DFT results

SnC (I-4m2), at a (001) biaxial strain of -1.5% by PBEsol0 -> calculated maximum gap around the Fermi energy 2.349 eV, calculated energy gap between occupied and unoccupied states 2.349 eV
ordered Si0.5Ge0.5O2 (P6_3mc) by rigid-ion Morse (force field) -> cell volume per atom 19 Å^3/atom
ordered Al0.25In0.25Ga0.5Sb (Pm) by revPBE+D3(BJ) -> enthalpy of formation 0.0 eV/atom
SnS2 (Fd-3m), (001) surface, 5.3 Å film by BLYP+D3(BJ) -> EA 4.5 eV; vs expt.: SnS2 (2H polytype, hexagonal layered, P-3m1): electron affinity 4.16 eV (single crystal, (001) face, 300 K, IPES and XPS secondary electron cut-off)
CsK3Cl4 (Pm-3m) by GGA-PBE -> unit-cell parameter a 6.592 Å
WTaN2 (P3m1), V_N[0] (next to 4 W), in-plane strain: +0.8% biaxial, plane: (0001), cell size: 32 atoms, μi = μi(pure element) by PET-MAD-S 1.6 (machine-learned potential) -> defect formation energy 1.2 eV
β-tin Si (I4_1/amd), (110) facet, 11.9 Å thick by DFT-LDA (remark: doubtful: it includes the strain energy of another functional's geometry) -> surface energy 1.4 J/m²; vs expt.: Si (Fd-3m): surface energy 1.81 J/m² (single crystal, (110) face, double cantilever beam)
TiNb (Cmmm), (100) surface, 4.9 Å film by revPBE+SOC -> WF 3.4 eV
příbramite (CuSbSe2), (010) facet, 8.1 Å thick by PET-MAD-S 1.6 (machine-learned potential) -> surface energy 0.2 J/m²
W3Se4S2, freestanding sheet by SCAN -> EA 3.7 eV
h-Al2Ti by GGA-PBE -> cell volume per atom 16 Å^3/atom; vs expt.: volume 16.09 Å³/atom (diffraction)
Sr, film with its surfaces parallel to the (10-10) planes, film thickness ~11 Å by GGA-PBEsol -> unit-cell parameter a 4.175 Å, length of lattice vector b 6.923 Å, average nearest-neighbour interatomic distance 4.125 Å, distance between the outermost atomic planes 8.401 Å
PtTe (R-3m), (11-20) surface, 5.9 Å film by GGA-PBE -> surface energy 0.9 J/m²
Mg2Cu3Zn (R-3m) by rev-vdW-DF2 -> DOS within ~0.4 eV of EF 0.386 states/eV per atom
Bi4S3Te3, As substituting for S (3-fold site) in a sheet, 1 in 6 by r²SCAN -> substitution energy 1.6 eV
YLa2S3 (Immm) by revTPSS (remark: doubtful: it includes the strain energy of another functional's geometry) -> alloy formation enthalpy from the Fm-3m parent compounds LaS and YS 13.48 meV atom⁻¹
ordered SnS1.25Se0.75 (R3m), Al_Sn (next to 3 S and 3 Se), substitution level 1/8 by GGA-PBEsol -> net magnetic moment of the simulation cell (spin only) 0.999 μ_B, largest single-site spin moment (m_max) 0.144 μ_B
Hf3S4Se2 (P-3m1) by AM05 -> calculated maximum gap around the Fermi energy 0.428 eV, calculated energy gap between occupied and unoccupied states 0.428 eV
SnMgNa2 (P6_3/mmc), (10-10) facet, 13.0 Å thick by GGA-PBE -> WF 3.3 eV
TiVCo2Si2 (P21/m) by GGA-PBEsol -> DOS within ~0.4 eV of EF 0.802 states/eV per atom
ordered SrSe0.5S0.5 (P4/mmm), (110) facet, 6.2 Å thick by PBE+D3(BJ) -> ionization energy 4.6 eV
In2Si2O7 (C2/m), (110) surface, 10.5 Å film by GGA-PBEsol (remark: doubtful: it includes the strain energy of another functional's geometry) -> surface energy 1.1 J/m²
Ag3Cu5O4 (P2/m), Pb substituting for Ag (site 2 of 3), 1 in 6 by GGA-PBE (remark: doubtful) -> unit-cell parameter a 4.308 Å, length of lattice vector b 6.067 Å, unit cell dimension c 7.256 Å
ordered Ta0.5Nb0.5N (Pmc2_1), (010) facet, 11.5 Å thick by PET-OMat-S (machine-learned potential) -> surface energy 1.0 J/m²